DFT results

Compound, Space group, System, Theory, Remark, Result, experiment
Ba2ZnTe2F2, No. 115, -, PBEsol, -, mean electron effective mass 0.26 m_e, -
lithium gallium tin sulfide (LiGaSnS4), No. 82, -, PBEsol, -, calculated band gap 2.23 eV, -
nickel zinc silicide (Ni3Zn3Si), No. 166, -, PET-OMat-S (machine-learned potential), -, shear modulus (Hill average) 43.31 GPa; Young's modulus (Hill average) 117.6 GPa; elastic constant C11 242.2 GPa; elastic constant C12 111.0 GPa; elastic constant C13 75.12 GPa; elastic constant C33 233.7 GPa, -
LaSb2O4Br, No. 123, -, LDA, -, formation energy -2.31 eV/atom, -
intermetallic YNiGa, No. 187, -, MACE-MPA-0 (machine-learned potential), -, volume 18.9 Å³/atom, -
potassium silver phosphide (K3Ag3P2), No. 166, -, PBEsol, without LO-TO splitting, highest zone-center phonon frequency 322 cm-1, -
Al6N5P, No. 157, -, r2SCAN, without LO-TO splitting, highest zone-center phonon frequency 735 cm-1, -
ordered RbGaSe0.5Te1.5, No. 5, -, LDA, -, calculated band gap 1.37 eV, -
Sr2ScSbO6, No. 225, -, PBEsol, -, volume 13.0 Å³/atom, -
lanthanum palladium silicide (LaPd2Si), No. 166, -, TM, -, volume 19.7 Å³/atom, -
zirconium selenide (ZrSe3), No. 11, -3% equibiaxial strain in (001), SCAN+rVV10, -, calculated band gap 0.00 eV, "unstrained ZrSe3 (P21/m): band gap 1.1 eV (single crystal, 295 K, optical absorption)"
ordered KCaP0.5As0.5, No. 99, -, MACE-MPA-0+D3(BJ) (machine-learned potential), -, volume 30.3 Å³/atom, -
calcium gold silicide (CaAuSi3), No. 107, -, r²SCAN+SOC, -, volume 18.4 Å³/atom, -
AgCu2SbTe4, No. 121, constrained to the AgCu2AsTe4 lattice, HSE06, doubtful, calculated smallest direct gap 0.445 eV, -
potassium thorium tin sulfide (K2ThSnS4), No. 10, -, PET-MAD-S 1.6 (machine-learned potential), -, lowest optical phonon at the zone centre (negative if imaginary) 34.50 cm⁻¹, -
Ta2CN, No. 156, -, PET-OMat-S (machine-learned potential), -, formation energy -0.42 eV/atom, -
GeSiC, No. 156, -2% uniaxial deformation along [0001], mBEEF, -, density of states within about 0.2 eV of the Fermi level 0.166 states/eV per atom, -
Al3As2Sb, No. 156, -, PBEsol, -, calculated smallest direct gap 0.647 eV, -
ordered K0.5Rb0.5HF2, No. 97, at p = 2 GPa, HSE06, -, calculated smallest direct gap 9.299 eV, -
Sc3Os3Ge2Si, P-62m, -, HSE06, -, calculated band gap 0.00 eV, -
BaCa3Te4, Pm-3m, -, MACE-MPA-0 (machine-learned potential), -, lowest optical phonon at the zone centre (negative if imaginary) 42.92 cm⁻¹, -
francium potassium bromide (FrKBr2), No. 166, constrained to the FrKCl2 lattice, revPBE0+SOC, -, calculated band gap 6.07 eV, -
NbP2, C2/m, +3.6% uniaxial strain along [010], PET-OMat-S (machine-learned potential), -, "energy relative to the unstrained cell 11.16 meV/atom; uniaxial stress, positive in tension 5.774 GPa", -
kotulskite (PdTe), -, +1% equibiaxial strain in (0001), WC, -, density of states within about 0.2 eV of the Fermi level 0.529 states/eV per atom; mean Fermi velocity 5.724 10⁵ m/s, -